| Formula | Space group | System | Functional | Result | experiment |
|---|---|---|---|---|---|
| Sn2TiSe6 | C2/m, no. 12 | uniaxial [010] strain of -1% | PBE+D3(BJ) | density of states within about 0.2 eV of the Fermi energy 0.307 states/eV per atom; elastic strain energy 0.685 meV per atom; uniaxial tensile stress (negative in compression) -0.730 GPa | - |
| rock-salt titanium mononitride | Fm-3m, no. 225 | under biaxial strain of -0.75% in the (001) plane | MEAM (force field) | V/N 9 Å^3/atom | unstrained TiN (Fm-3m): volume 9.51 Å³/atom (diffraction) |
| ordered In0.75Ga0.25Sb | P3m1, no. 156 | under biaxial strain of +3% in the (0001) plane | PET-MAD-S 1.6 (machine-learned potential) | V/N 35 Å^3/atom | - |
| Mo3TiS7Se | P3m1, no. 156 | - | rev-vdW-DF2 | density of states within about 0.4 eV of the Fermi energy 0.141 states/eV per atom | - |
| GaYN2 | R3m | - | PET-OMat-S (machine-learned potential) | V/N 15 Å^3/atom | - |
| Co2Mn | P-3m1, no. 164 | - | LDA | density of states within about 0.2 eV of the Fermi energy 1.494 states/eV per atom; mean magnitude of the group velocity on the Fermi surface 2.956 10⁵ m/s | - |
| BiNa2SbO6 | R3, no. 146 | - | PBEsol | me* 0.68 m₀ | - |
| WMoS4 | P-6m2 | +1.5% biaxial strain in the (0001) plane | optB88-vdW | V/N 19 Å^3/atom | - |